Simulation summary

With r2SCAN, we obtain for epsilon-titanium hydride a cell volume per atom of 7.1 Å^3/atom. As measured, it has a volume of 7.25 Å³/atom (diffraction).
Calculations on MgCdS₂ (R3m, no. 160) with PBEsol yield a bulk modulus B0 of 60 GPa.
Calculations on AuSn₃ (Pm3̄m, no. 221) with PBEsol (remark: without LO-TO splitting) yield a highest optical phonon frequency at Γ of 121 cm^-1.
Calculations on fcc calcium (-1.5% (001) biaxial strain) with r2SCAN yield a phonon resistivity ρph perpendicular to c at T = 300 K of 6.153 uOhm cm, a ρc (phonon-limited, 300 K) of 6.106 uOhm cm and an electron mean free path (EMFP) at 300 K of 23.68 nm. Measurements on unstrained Ca (Fm-3m) find a resistivity of 3.6 μΩ cm (298 K, conductivity). Measurements on unstrained Ca (fcc, Fm-3m) find a resistivity of 3.43 μΩ cm.
Calculations on SrCaMg₄Sb₄ (C2/m, no. 12) with PBEsol yield an isotropic aggregate VP of 4.352 km s⁻¹, a vt (polycrystal) of 2.567 km s⁻¹ and a Debye temperature from elastic wave velocities of 276.2 K.
Calculations on NaCl-type barium telluride (-0.75% axial strain in the [110] direction) with rSCAN yield a calculated E_gap of 1.89 eV.
With r2SCAN, we obtain for WVC₂ (P6̄m2, no. 187) a cell volume per atom of 9.9 Å^3/atom.
Calculations on Ga2ScN3 (I-4m2) with PBEsol yield a Debye temperature from elastic wave velocities of 509.6 K.
With TPSS, we obtain for lead (Fm3̄m, no. 225) (remark: doubtful) a near-Fermi-level density of states (DOS, window half-width ≈ 0.4 eV) of 0.483 states/eV per atom.
Calculations on antifluorite lithium sulfide (+4.5% [110]/[001] shear strain) with PET-OMAD-S (machine-learned potential) yield an E_strain of 2.992 meV atom⁻¹ and a shear stress of 1.440 GPa.
Calculations on ditantalum silicide (I4/mcm, no. 140) (at 8 GPa) with r2SCAN yield a near-Fermi-level density of states (DOS, window half-width ≈ 0.2 eV) of 0.489 states/eV per atom, a directionally averaged bare plasma frequency of 3.584 eV, an unscreened plasma energy in the basal plane of 3.264 eV, a Drude plasma energy ħω_p along the c axis of 4.151 eV, a mean ρ0 × λ over crystal directions of 17.56 10⁻¹⁶ Ω m² and a ρλ perpendicular to the c-axis of 19.18 10⁻¹⁶ Ω m².
With PBEsol+SOC, we obtain for B2 ScRu (Pm3̄m, no. 221) a near-Fermi-level density of states (DOS, window half-width ≈ 0.2 eV) of 0.921 states/eV per atom and a mean magnitude of the group velocity on the Fermi surface of 5.134 10⁵ m/s.